First-principles data

CoNi3Cu2(0001) slab (space group P-3m1), thickness t = 6.1 Å / r2SCAN (remark: doubtful) / magnetic moment: 0.64 μB per atom
RbMnVCl6 (space group P312) / LDA / magnetic moment: 0.78 μB per atom
Nb5Mn4Ru (space group P4/mmm), (110) surface, 6.5 Å film / PBEsol / magnetic moment: 0.28 μB per atom
MnRhCoGa (space group F-43m) / r2SCAN / magnetic moment: 1.15 μB per atom [experiment: MnRhCoGa (alloy, Fm-3m): saturation moment per atom 0.8475 μB (5 K, SQUID magnetometry)]
Ir2Co5(001) slab (space group C2/m), thickness t = 11.2 Å / mTASK / magnetic moment: 1.81 μB per atom
vanadium monosulfide(11-20) slab (space group P-6m2), thickness t = 6.2 Å / LDA / magnetic moment: 0.40 μB per atom
MnPt6Ni5 (space group P2/m), (001) surface, 19.4 Å film / PBEsol / magnetic moment: 0.63 μB per atom
Co3NiCu2(11-20) slab (space group P-6m2), thickness t = 7.4 Å / HISS / magnetic moment: 1.13 μB per atom
NpNi2Ge2 (space group I4/mmm) / PBEsol+SOC (remark: not the ground state; doubtful) / magnetic moment: 0.01 μB per atom
MnFe3(100) slab (space group I4/mmm), thickness t = 3.4 Å / LDA / magnetic moment: 3.01 μB per atom
neptunium tribromide(0001) slab (space group P6_3/m), thickness t = 8.7 Å / PBEsol+SOC / magnetic moment: 0.92 μB per atom
Ru2CoAl2 (space group I4/mmm), (001) surface, 14.0 Å film / HISS / magnetic moment: 0.52 μB per atom
RbCoBiCl6(11-20) slab (space group P312), thickness t = 10.0 Å / HSE06 / magnetic moment: 0.33 μB per atom
CrFe4Rh (space group F-43m) / GAM / magnetic moment: 2.56 μB per atom
VAu8(001) slab (space group I4/mmm), thickness t = 4.0 Å / HSE12s (remark: not the ground state) / magnetic moment: 0.34 μB per atom
Fe3Sn (space group Pm-3m), (111) surface, 4.3 Å film / r2SCAN / magnetic moment: 2.13 μB per atom
BaV2MoO8 (space group C2/m) / PBEsol / magnetic moment: 0.15 μB per atom
Mn3Rh2Pt(10-10) slab (space group P-3m1), thickness t = 3.7 Å / HSE06 / magnetic moment: 2.54 μB per atom
Mn2CoNi(100) slab (space group I-4m2), thickness t = 5.2 Å / PBEsol (remark: doubtful) / magnetic moment: 0.84 μB per atom
MnNiCu2(100) slab (space group I4/mmm), thickness t = 3.5 Å / LDA / magnetic moment: 1.16 μB per atom
τ-MnAl (space group P4/mmm) / PBEsol / magnetic moment: 1.13 μB per atom
BaRu2O8 (space group C2/m), (110) surface, 9.4 Å film / LDA / magnetic moment: 0.17 μB per atom
MnFe7(010) slab (space group Cmmm), thickness t = 9.8 Å / PBEsol (remark: doubtful) / magnetic moment: 1.95 μB per atom
FeSN (space group Pmn21) / rVV10 / magnetic moment: 0.26 μB per atom
FeCuSb2O6 (space group R3) / PBEsol (remark: doubtful: a reported test of magnetic order or of stability may not show what is said of it) / magnetic moment: 0.50 μB per atom
PdFeOTe (space group P4/nmm), (100) surface, 7.7 Å film / rMS-RPBEl / magnetic moment: 0.82 μB per atom
Co3Pd (space group P63/mmc), (10-10) surface, 8.9 Å film / PBEsol / magnetic moment: 1.45 μB per atom
CsCuF3 (space group P4/mbm), (101) surface, 6.7 Å film / r2SCAN+D3(BJ) / magnetic moment: 0.20 μB per atom
MgSc2Co(110) slab (space group P4/mmm), thickness t = 4.4 Å / r2SCAN / magnetic moment: 0.11 μB per atom
MnRh3Ga2(11-20) slab (space group P-3m1), thickness t = 4.2 Å / r2SCAN / magnetic moment: 0.74 μB per atom
NbFeIrAl(110) slab (space group F-43m), thickness t = 4.3 Å / r2SCAN+rVV10 / magnetic moment: 0.35 μB per atom
CsVSSe2 (space group P-1), (100) surface, 10.9 Å film / HSE12 / magnetic moment: 0.20 μB per atom